compound, space group, case, observed, theory, volume [Å³ per atom]
TePCl, P3m1, -, -, r²SCAN+D3(BJ), 24.7
ordered AlP₀.₅As₀.₅, P3m1, -, -, r²SCAN, 21.6
LiInGa4Se8, P-42m, -, -, r²SCAN, 25.4
ordered Ta₀.₅Nb₀.₅C, C2/m, -, -, PBEsol, 11.0
AgZn₂GaO₄, I4̄2m, at 16 GPa, -, SevenNet-0 (machine-learned potential), 11.4
Hg₄SnS₅, R3̄m, -, -, vdW-DF-C09, 21.1
ThPb, I41/amd, -, volume = 29.15 Å³/atom (diffraction), PBEsol+SOC, 29.3
Cd₅HgSTe₅, Pmm2, -, -, r²SCAN, 33.5
PdAu2Sn4, R-3m, -, -, r²SCAN, 23.0
CuSn₂Te₃, Immm, "ε_[100] = +2.4%, uniaxial", -, PBEsol, 26.8
MoNi₃, P6₃/mmc, -, MoNi3 (Pmmn): volume = 11.90 Å³/atom (diffraction), MACE-MPA-0 (machine-learned potential), 12.0
TlGaAl₃O₈, Cm, -, -, r²SCAN, 10.6